DFT results

Calculations on a sheet of α-SnSe (space group Pnma) (3 ML) with HSE06@PBE yield an ionization energy of 4.69 eV. Experimentally, SnSe (orthorhombic (GeS-type, Pnma)) has an ionisation energy of 4.92 eV ((100) face, XPS secondary cut-off). With DFT-r2SCAN, we obtain for a sheet of WSSe (space group P-3m1) (3 ML) (remark: doubtful) an ionization energy of 5.42 eV. With DFT-PBEsol, we obtain for β-Si3N4(0001) surface (film thickness 4.4 Å) an ionization energy of 5.88 eV. With DFT-PBEsol, we obtain for the (010) surface of Au2O3 (space group Fdd2) (12.8 Å film) an ionization energy of 6.56 eV. With DFT (LDA), we obtain for ordered Ge0.5Si0.5O2(1 1 0) surface (space group I4_1md) (film thickness 8.6 Å) an ionization energy of 8.80 eV. Calculations on CuPt-ordered In0.5Ga0.5Sb(11-20) surface (film thickness 8.9 Å) with DFT-PBEsol yield an ionization energy of 4.59 eV. With PBE+D3(BJ), we obtain for a sheet of PbSn3O4 (space group P4mm) (3 ML) (remark: doubtful) an ionization energy of 3.17 eV. Calculations on ordered Zr0.5Ti0.5O2(0 1 0) surface (space group P2_1/m) (film thickness 3.8 Å) with DFT-r2SCAN yield an ionization energy of 7.89 eV. With PBE+D3(BJ), we obtain for a sheet of 1T-SnSe2 (4 ML) an ionization energy of 5.85 eV. With WC, we obtain for Te_Br in a sheet of Sc2F3Br3 (1 in every 12 substituted) (remark: doubtful) an ionization energy of 5.34 eV. Calculations on ordered Cs0.5Na0.5Cl(11-20) surface (space group R-3m) (film thickness 11.1 Å) with SCAN yield an ionization energy of 5.91 eV. With HSE06@PBE, we obtain for GaN(10-10) surface (film thickness 11.2 Å) an ionization energy of 6.54 eV. Experiment gives GaN (P63mc) an ionisation energy of 7.5 eV (p-type; sum of electron affinity and band gap). With PBE+D3(BJ), we obtain for the (110) surface of stishovite (SiO2) (space group P42/mnm) (5.9 Å film) an ionization energy of 7.94 eV. Measurements on SiO2 (amorphous) find an ionisation energy of 9.4 eV. With DFT (LDA), we obtain for CuPt-ordered Ga0.5Al0.5As(11-20) surface (film thickness 10.0 Å) an ionization energy of 5.33 eV. With MS2, we obtain for 4H-SiC(10-10) surface (slab thickness 8.0 Å, H-passivated) an ionization energy of 5.32 eV. Calculations on a (1 1 1)-oriented surface of cubic diamond (C) (slab thickness 6.2 Å, H-passivated) with DFT-PBEsol yield an ionization energy of 3.81 eV. Calculations on a sheet of ordered W0.5Mo0.5Te2 (space group Cm) (4 ML) with HSE06@PBE (remark: doubtful) yield an ionization energy of 4.89 eV. Calculations on the (11-20) surface of In2NAs (space group P3m1) (7.7 Å film) with DFT-PBEsol yield an ionization energy of 4.93 eV. With PBE+D3(BJ), we obtain for the (11-20) surface of MgZnSe2 (space group R3m) (4.1 Å film) an ionization energy of 6.10 eV. Calculations on R-MnO2(0 0 1) surface (film thickness 4.6 Å) with DFT-PBE (remark: not the ground state) yield an ionization energy of 6.72 eV. With DFT-PBEsol, we obtain for neutral V_Te (next to 3 Ga) in a sheet of ordered In0.5Ga0.5Te (36-atom simulation cell) an ionization energy of 5.21 eV. With DFT-PBEsol, we obtain for the (100) surface of GaAl2P3 (space group I-4m2) (3.9 Å film) an ionization energy of 5.88 eV. With DFT-PBEsol, we obtain for ScTaO4(0 0 1) surface (space group C2/m) (film thickness 19.5 Å) an ionization energy of 6.75 eV. Calculations on a sheet of SnSSe (space group P3m1) (1L) with PBE+D3 (remark: doubtful) yield an ionization energy of 6.07 eV. Calculations on a sheet of MoSSe (space group P-3m1) (1 layer) with PBE0@PBE (remark: doubtful) yield an ionization energy of 6.50 eV. With DFT (LDA), we obtain for CsPbBr3(1 0 0) surface (space group I4/mcm) (film thickness 12.5 Å) an ionization energy of 6.31 eV. Experiment gives CsPbBr3 (orthorhombic perovskite, Pnma) an ionisation energy of 6.53 eV (film, UPS with fitted band onset). With r2SCAN+rVV10, we obtain for ordered Mg0.5Zn0.5O(11-20) surface (space group P3m1) (film thickness 9.9 Å) an ionization energy of 5.99 eV. Calculations on Bi2O2Se(1 0 1) surface (space group I4/mmm) (film thickness 11.1 Å) with DFT-PBEsol yield an ionization energy of 4.60 eV. In experiments on Bi2O2Se (I4/mmm), the ionisation energy is 5.1 eV (n-type, valence band level). Calculations on the (001) surface of PbWS4 (space group I41/a) (15.5 Å film) with PBEsol0 yield an ionization energy of 6.89 eV. Calculations on the (110) surface of zinc-blende ZnSe (space group F-43m) (10.1 Å film) with HSE06@PBE yield an ionization energy of 6.38 eV. Measurements on it find an ionisation energy of 6.82 eV ((110) face). With DFT-PBE, we obtain for chalcopyrite AgGaSe2(1 1 0) surface (film thickness 8.6 Å) an ionization energy of 5.67 eV. With PBE0@PBE, we obtain for 2H-AlP(10-10) surface (film thickness 13.5 Å) an ionization energy of 6.50 eV.